First-principles data

Within HSE06 hybrid DFT, Al2YLaO6 (space group P4/mmm) (SL with (m, n) = (2, 2)) is found to have a calculated energy gap of 4.56 eV.

Sc2AsS (space group R-3m) was studied in HSE12s, where its calculated energy gap equals 0.00 eV.

Within r2SCAN meta-GGA, RuGe (space group Pm-3m) is found to have a crystal density of 10.57 g/cc, an average nearest-neighbor distance ⟨d_NN⟩ of 2.607 Å, an a-axis length of 3.010 Å and a mean Ge–neighbor distance (8 nearest neighbors) of 2.607 Å.

Sr2Sb2O4BrCl (space group Pm) (SL with (m, n) = (1, 1)) was studied in r2SCAN meta-GGA, where its volume per atom equals 22.0 Å³/atom.

GaInAg4 (space group Amm2) (SL with (m, n) = (1, 1)) was studied in HSEsol, where its volume per atom equals 17.4 Å³/atom.

Within r2SCAN meta-GGA, LaNbO4 (space group Cmc21) is found to have a ΔH_f of -3.46 eV atom⁻¹.

Ti2Fe4SiGe (space group P4/nmm) (SL with (m, n) = (2, 2)) was studied in DFT (PBEsol) (remark: doubtful: the gap is so narrow that the bands may be inverted), where its m_e* equals 0.92 mₑ.

Within DFT-LDA, LiBS2 (space group I-42d) is found to have a ΔH_f of -0.94 eV atom⁻¹.

Within PET-OMAD-S (machine-learned potential), Rh2La2B2CN (space group P4mm) (SL with (m, n) = (1, 1)) is found to have a volume per atom of 14.0 Å³/atom.

Within SevenNet-0 (machine-learned potential), GaAlFe2Cr4 (space group Pmmn) (SL with (m, n) = (2, 2)) is found to have a bulk modulus of 211 GPa.

FePdNi2 (space group P4/mmm) was studied in DFT (PBEsol), where its volume per atom equals 11.8 Å³/atom.

Au2PdSe (space group Cmcm) was studied in r2SCAN meta-GGA, where its crystal density equals 12.98 g/cc, its average nearest-neighbor distance ⟨d_NN⟩ equals 2.576 Å, its a-axis length equals 9.058 Å, its unit cell dimension b equals 5.370 Å, its c-axis lattice parameter equals 6.093 Å and its mean Au–neighbor distance (13 nearest neighbors) equals 3.123 Å.

Within HSE06 hybrid DFT, V4Ta2TiZrGe4 (space group Pmm2) (SL with (m, n) = (1, 1)) is found to have a density of states within about 0.4 eV of the Fermi energy of 0.299 states/eV per atom.

Within PET-OMat-S (machine-learned potential), Ta2AsP (space group Pmm2) (SL with (m, n) = (2, 2)) is found to have a bulk modulus of 190 GPa.

Within SevenNet-0+D3(BJ) (machine-learned potential), SnHfZn2O6 (space group R3) (SL with (m, n) = (2, 2)) is found to have a ΔH_f of -2.18 eV atom⁻¹.

Within r2SCAN meta-GGA, Pt6CoFe (space group R-3m) (SL with (m, n) = (2, 2)) is found to have a volume per atom of 14.6 Å³/atom.

Cu2AgTa (space group I4/mmm) was studied in DFT (PBEsol), where its volume per atom equals 14.1 Å³/atom.

RhMnAu2S4 (space group P2) (SL with (m, n) = (1, 1)) was studied in optPBE-vdW, where its magnetic moment per atom equals 0.25 Bohr magnetons per atom.

Within HSE06 hybrid DFT, Al2SeS (space group Cmme) (SL with (m, n) = (2, 2)) is found to have a volume per atom of 18.6 Å³/atom.

wurtzite GaP (space group P63mc) was studied in HSE03, where its calculated energy gap equals 1.97 eV. Experiment gives GaP (P63mc) a band gap of 2.19 eV (nanostructure, film, 10 K, photoluminescence excitation).

Within revTPSS, PdV2 (space group P4/nmm) is found to have a ΔH_f of -0.19 eV atom⁻¹.

WVB4 (space group Pmma) (SL with (m, n) = (2, 2)) was studied in HSE06 hybrid DFT, where its calculated energy gap equals 0.00 eV.

Ti3Ag3Pt2 (space group R-3m) (1 + 1 superlattice) was studied in PET-MAD-S 1.6 (machine-learned potential), where its volume per atom equals 16.1 Å³/atom.

Within r2SCAN meta-GGA, CdMgRbCsSb2 (space group Pm) (SL with (m, n) = (2, 2)) is found to have a crystal density of 4.627 g/cc, an average nearest-neighbor distance ⟨d_NN⟩ of 3.211 Å, an a-axis length of 8.877 Å, a unit cell dimension b of 4.920 Å, a c-axis lattice parameter of 9.838 Å and a conventional-cell β of 90.02 deg.

W3Mo3Si2 (space group R32) (SL with (m, n) = (1, 1)) was studied in PBEsol+SOC, where its density of states within about 0.4 eV of the Fermi energy equals 0.469 states/eV per atom.

Within rSCAN, BaSrZr2As4 (space group P-6m2) (1 + 1 superlattice) (remark: doubtful: it includes the strain energy of another functional's geometry) is found to have a ΔH_f of -1.33 eV atom⁻¹.

Within r2SCAN+rVV10, Ca4CdSn2 (space group R-3m) is found to have a density of states within about 0.4 eV of the Fermi energy of 0.222 states/eV per atom.

Ca2LiCdGa6 (space group P-4m2) (1 + 1 superlattice) was studied in AM05, where its density of states within about 0.4 eV of the Fermi energy equals 0.315 states/eV per atom.

CuInK2Cl6 (space group Fm-3m) was studied in DFT (PBEsol), where its ΔH_f equals -1.36 eV atom⁻¹.

Within DFT (PBEsol), AlB2-type YB2 is found to have a density of states within about 0.4 eV of the Fermi energy of 0.350 states/eV per atom, a shear modulus (VRH average) of 160.2 GPa, an isotropic Young's modulus in the Voigt–Reuss–Hill (VRH) scheme of 367.4 GPa, a C11 of 382.1 GPa, a C12 of 47.53 GPa and a C13 of 87.68 GPa.

Ag2PdCdY4 (space group P4/nmm) (SL with (m, n) = (2, 2)) was studied in optB88-vdW, where its density of states within about 0.4 eV of the Fermi energy equals 0.771 states/eV per atom.

BaHOCl (space group P6_3mc) was studied in HSE06 hybrid DFT, where its volume per atom equals 22.1 Å³/atom.